Computed values

Formula, Symmetry, Functional, Bulk modulus [GPa], experiment
C14H18O10S2, P-1, r2SCAN+rVV10, 14, -
ScRhPtAu, Pmmm, r²SCAN, 188, -
Sn2Cd2SbP3, C2, r2SCAN+rVV10, 60, -
Cr4W3V2, P-3m1, r²SCAN, 190, -
HgCs4As2, R-3m, r2SCAN+rVV10, 14, -
La3Pt2, R-3, r²SCAN, 64, -
rock-salt LiF, -, r²SCAN, 78, "bulk modulus = 67 GPa (cubic, polycrystal, 293 K)"
Al7Cu2Mg3, R-3m, r²SCAN, 79, -
MnBiTeO6, P2_1/c, r2SCAN+U, 113, -
BiAl2Ca5, I4/mcm, r²SCAN, 31, -
NdZn11, I41/amd, r²SCAN, 95, -
Sc9ZrAl2, P4/mmm, r²SCAN, 64, -
C16H14CdN6S4, P-1, r2SCAN+rVV10, 16, -
BiMg3Sb, P3m1, r2SCAN+rVV10, 45, -
SnHgCa, P6_3mc, r²SCAN, 50, -
GeSCl2, Pnna, r2SCAN+rVV10, 8, -
Y5AlSi5, Cmcm, r²SCAN, 92, -
Cr2Rh3Ir4, C2/m, r²SCAN, 280, -
Cr2W3V2, R-3m, r²SCAN, 207, -
AlZn7Y2, P-4m2, r²SCAN, 86, -
Sn3Pd, Cmce, r²SCAN, 73, -
CuSr2O2F2, I4/mmm, r²SCAN, 102, -
Hf2ZrPtAu2Al3, Amm2, r²SCAN, 158, -
Y2RuPd3Si4, P-4m2, r²SCAN, 151, -
NiPt, P-1, r²SCAN, 220, -
Ti3Zr3Ge2P, P-62m, r²SCAN, 146, -
FeMg7Si4O16, P-1, r2SCAN+U, 133, -
Al3Zn3Ti2, Pmmm, r²SCAN, 116, -
TiI4O12, P-1, r²SCAN, 27, -
AlNiGd, P-62m, r²SCAN, 94, -
MoFeSr3O7, I4mm, r2SCAN+U, 129, -
AlCr2C MAX phase, -, r²SCAN, 167, bulk modulus = 166 GPa (compression in a diamond-anvil cell)